Calculations on CaHgAs [P6$_{3}$/mmc, no. 194] with GGA-PBE yield a V/N of 24.4 A^3/atom.
Calculations on ZrSiO4 [F-43m] with rigid-ion Morse (force field) yield a V/N of 24.4 A^3/atom. In experiments on ZrSiO4 (I41/amd), the volume is 10.88 Å³/atom (diffraction).
Calculations on multilayer Ti$_{3}$C$_{2}$ MXene (P = 2 GPa) with GFN1-xTB (tight binding) yield a V/N of 12.1 A^3/atom.
Calculations on LiSbS$_{2}$ [P4/mmm, no. 123] with GGA-PBEsol yield a V/N of 19.5 A^3/atom.
Calculations on ZrTi$_{2}$NbSi$_{8}$ [Pm, no. 6] ([100] axis strained uniaxially by -2%) with PET-OMAD-S (machine-learned potential) yield a V/N of 14.6 A^3/atom.
With GGA-PBE, we obtain for GeSb$_{2}$Te$_{4}$ [I$\bar{4}$m2, no. 119] a V/N of 32.2 A^3/atom.
With DFT-LDA, we obtain for FePd [Pm$\bar{3}$m, no. 221] (remark: not the ground state) a V/N of 13.0 A^3/atom.
With PET-OMAD-S (machine-learned potential), we obtain for Nb2CN [I4/mmm] a V/N of 10.8 A^3/atom.
Calculations on Ga3AlO6 [Cm] with GFN1-xTB (tight binding) yield a V/N of 11.1 A^3/atom.
Calculations on Al$_{4}$P$_{2}$AsSb [Pm, no. 6] with GGA-PBE yield a V/N of 23.7 A^3/atom.
With GGA-PBEsol, we obtain for Ru2Co2PdNi3 [Pmm2] a V/N of 11.7 A^3/atom.
With PBE+D3(BJ), we obtain for cubic Li3Bi [Fm-3m] (-0.75% uniaxial strain along [111]) a V/N of 17.5 A^3/atom.
Calculations on ReHfTe$_{4}$ [P3m1, no. 156] with rev-vdW-DF2 yield a V/N of 27.8 A^3/atom.
With MACE-MPA-0 (machine-learned potential), we obtain for rhombohedral BiFeO$_{3}$ (+0.5% (0001) biaxial strain) a V/N of 13.2 A^3/atom. In experiments on unstrained BiFeO3 (R3c), the volume is 12.47 Å³/atom (295 K, diffraction).
Calculations on AuAlSTe [R3m] with PET-OMAD-S (machine-learned potential) yield a V/N of 25.0 A^3/atom.
With SevenNet-0 (machine-learned potential), we obtain for TaNbV$_{2}$O$_{10}$ [P4, no. 75] ([001] axis strained uniaxially by +2.4%) a V/N of 14.2 A^3/atom.
Calculations on Zr$_{2}$HfSe$_{6}$ [P$\bar{3}$m1, no. 164] with r²SCAN yield a V/N of 23.6 A^3/atom.
With MACE-MPA-0 (machine-learned potential), we obtain for BaSnS$_{2}$ [P2$_{1}$/c, no. 14] ([010] axis strained uniaxially by -1%) a V/N of 30.4 A^3/atom. In the lab, unstrained BaSnS2 (P21/c) shows a volume of 28.57 Å³/atom (diffraction).
Calculations on Pt$_{3}$CoSiGe$_{3}$ [Pm, no. 6] with PET-OMat-S (machine-learned potential) yield a V/N of 15.5 A^3/atom.
With MACE-MPA-0 (machine-learned potential), we obtain for HfGe$_{2}$N$_{4}$ [Pm, no. 6] a V/N of 13.9 A^3/atom.
With rev-vdW-DF2, we obtain for TaNbW$_{2}$Se$_{8}$ [P$\bar{6}$m2, no. 187] a V/N of 21.4 A^3/atom.
With PET-OMat-S (machine-learned potential), we obtain for ScAlO$_{3}$ [R$\bar{3}$c, no. 167] a V/N of 9.7 A^3/atom. As measured, ScAlO3 (Pnma) has a volume of 9.30 Å³/atom (293 K, diffraction).
With CHGNet 0.3.0 (machine-learned potential), we obtain for 8H-ZnS [P63mc] a V/N of 20.2 A^3/atom. In the lab, it shows a volume of 19.71 Å³/atom (8-layer polytype, diffraction).
Calculations on NiO2 [Fd-3m] (-3% biaxial strain in the (001) plane) with MACE-MPA-0 (machine-learned potential) yield a V/N of 10.2 A^3/atom.